Calculated properties

## antiperovskite Sc₃InC [Pm3̄m, cubic]
DFT (PBEsol) results
cell volume per atom: 18.3 Å3/atom

## Hf₂ZrTiN₄ [I4̄m2, tetragonal]
SevenNet-l3i5 (machine-learned potential) results
isotropic shear modulus μ (Hill approximation): 125.5 GPa
Young's modulus (Voigt–Reuss–Hill average): 324.6 GPa
C11: 493.0 GPa
C12: 149.1 GPa
C13: 140.8 GPa
C33: 503.7 GPa

## ZnO, +0.75% axial strain in the [0001] direction
MACE-MPA-0 (machine-learned potential) results
cell volume per atom: 12.5 Å3/atom
experiment: unstrained ZnO (P63mc): volume = 11.90 Å³/atom (293 K, diffraction)

## NaAs₃ [R3̄m, rhombohedral]
DFT (PBEsol) results
min. optical phonon freq. at Γ (imag. as negative): -84.34 1/cm

## ZrCoAs [F4̄3m, cubic]
HSEsol results
calculated E_g: 1.87 eV

## BInN₂ [I4̄2d, tetragonal]
rev-vdW-DF2 results
cell volume per atom: 9.8 Å3/atom

## In₂AlPSb₂ [I4̄m2, tetragonal]
DFT (PBEsol) results
E_form: -0.10 eV atom⁻¹

## double perovskite Ba2MgWO6 [Fm-3m]
DFT (r2SCAN) results
cell volume per atom: 13.4 Å3/atom
experiment: volume = 13.32 Å³/atom (diffraction)

## LiN₃ [R3̄m, rhombohedral]
AM05 results
electron effective mass: 1.79 m_0

## Na₂Te [Fm3̄m, cubic], biaxially strained by -2.4% in the (001) plane
DFT (PBE) results
calculated E_g: 2.06 eV

## GaAs, +2.4% strain along the [110] axis, no transverse cell relaxation
DFT (r2SCAN) results
calculated E_g: 0.67 eV
experiment: unstrained GaAs (F-43m): band gap = 1.42 eV (300 K, bulk)

## ZnSiN₂ [R3̄m, rhombohedral], +3% strain along the [11̄00] axis, no transverse cell relaxation
SevenNet-l3i5 (machine-learned potential) results
strain energy per atom: 12.21 meV/atom
uniaxial normal stress (compression negative): 14.05 GPa

## β-Sn
DFT (LDA) results
basal-plane resistivity scaling figure of merit (ρ_0λ): 7.766 10⁻¹⁶ Ω m²
c-axis resistivity scaling figure of merit (ρ_0λ): 9.283 10⁻¹⁶ Ω m²

## SnAl₂C₂ [P3̄m1, trigonal]
LAK results
cell volume per atom: 14.1 Å3/atom

## WMoN [R3m, rhombohedral]
DFT (LDA) results
cell volume per atom: 11.7 Å3/atom

## InP, -3% axial strain in the [001] direction
Vashishta (force field) results
cell volume per atom: 25.1 Å3/atom
experiment: unstrained InP (F-43m): volume = 25.27 Å³/atom (diffraction)